Na5Ir2(HF2)F10 (space group C2) by r2SCAN → mass density 4.64 g/cm³, decomposition energy ΔEd (compound minus competing phases) 87 meV atom⁻¹, cohesion energy 3.90 eV per atom
YB6 (space group Pm-3m) by PBEsol → volume 9.7 Å3/atom
ordered LaOBr₀.₂₅Cl₀.₇₅ (space group P4mm, No. 99) by r2SCAN → mass density 5.52 g/cm³, decomposition energy ΔEd (compound minus competing phases) 3 meV atom⁻¹, cohesion energy 6.15 eV per atom
ordered InAs₀.₅P₀.₅ (space group P3m1, No. 156) by derived from a calculation of effective masses (r²SCAN on HSE06+D3's structure, without spin-orbit coupling) → electron–hole directional contrast (r2SCAN) 10.6
GeSiAs₂O₇ (space group P1, No. 1), gap: G0W0 by the Bethe-Salpeter equation (on r²SCAN's bands) → Eb^BSE (lowest singlet exciton) 1.305 eV, energy of the first bright exciton relative to the lowest singlet exciton 0.000 meV, E(first non-dark singlet) − E(S1) 0.000 meV, total oscillator strength of the lowest bright exciton 2.17 per nm³, f_osc (first bright exciton, optimal polarization) 6.5 per nm³, ΔEST 1072.0 meV
SrCuSF (space group Cmme) by PBE → volume 18.7 Å3/atom; vs lab value: SrCuSF (P4/nmm): volume 16.94 Å³/atom (diffraction)
Si4OCl4 (space group P2/m) by HSE06 → calculated lowest direct bandgap 2.37 eV
Li₂AuSb (space group P6₃/mmc, No. 194) by HSE06 → calculated band-gap energy 0.00 eV
ThPo2 (space group Pnma) by r2SCAN → mass density 10.35 g/cm³, decomposition energy ΔEd (compound minus competing phases) 34 meV atom⁻¹, cohesion energy 4.47 eV per atom
Li2VO3 (space group Imm2) by r²SCAN+U → calculated lowest direct bandgap 1.57 eV
MgMoTeO₆ (space group P2₁2₁2, No. 18) by DD-r²SCANH with spin-orbit coupling → offset of the lowest direct gap above the band gap computed with DD-r²SCANH 0.10 eV
ordered CaMg₁.₅Zn₀.₅ (space group P6₃/mmc, No. 194) by r2SCAN → width of the spectral range with hyperbolic behavior 0.00 eV, C* 3, L* value 90, a* 0.00, CIE 1976 colour parameter b* 3, smallest principal plasma frequency ħω_p 3.84 eV
NaTl₃Se₄ (space group P4/mcc, No. 124) by r²SCAN+rVV10 → net magnetic moment μ 0.00 Bohr magnetons per atom
Zr₆TcSb₂ (space group P6̄2m, No. 189) by r2SCAN → volume 21.8 Å3/atom
LiNbI₂Cl₆ (space group P2/m, No. 10) by r²SCAN+rVV10 → mass density 3.25 g/cm³, decomposition energy ΔEd (compound minus competing phases) 64 meV atom⁻¹, cohesion energy 3.23 eV per atom
Zr₃O₄F₄ (space group P4̄3m, No. 215) by r2SCAN → mass density 5.37 g/cm³, decomposition energy ΔEd (compound minus competing phases) 90 meV atom⁻¹, cohesion energy 6.69 eV per atom
CaLuPd (space group P6̄2m, No. 189) by PBE → volume 25.7 Å3/atom
C₂N₄S₂ (space group C2/m, No. 12) by HSE06+D3 → heat of formation 0.39 eV per atom
Cs₂SbO₂(AsO₄) (space group P2₁/m, No. 11), temperature: 300 by Boltzmann equation in PET-MAD, on a structure that the potential relaxed and DFT didn't → orientationally averaged κph at room temperature from the BTE with MLIP force constants 1.39 W/m-K, κL along the highest-κL direction (BTE, MLIP, 300 K) 2.91 W/m-K, Boltzmann-transport lattice thermal conductivity κl along the poorest-conducting direction at room temperature from a machine-learned force field 0.46 W/m-K, lattice thermal conductivity anisotropy ratio κ_max/κ_min at room temperature (BTE, machine-learned potential) 6.39, κL,avg (300 K, isotopically pure, BTE, MLIP) 1.41 W/m-K, mean ratio of phonon linewidth to phonon frequency at room temperature from the Boltzmann equation with MLIP force constants 4.4 %
K₂NiS₂ (space group Immm, No. 71) by HSE06 → calculated band-gap energy 2.60 eV
Rb₂KAu₃As₂ (space group R3̄m, No. 166) by HSE06 → calculated lowest direct bandgap 1.85 eV
RbAcHf₂O₆ (space group Pmn2₁, No. 31) by PBEsol → net magnetic moment μ 0.00 Bohr magnetons per atom
CeZr₂N₄ (space group R3̄m, No. 166) by HSE06 → calculated band-gap energy 2.19 eV
KMn₂PSe (space group Cmcm, No. 63) by r²SCAN+rVV10 → heat of formation -0.91 eV per atom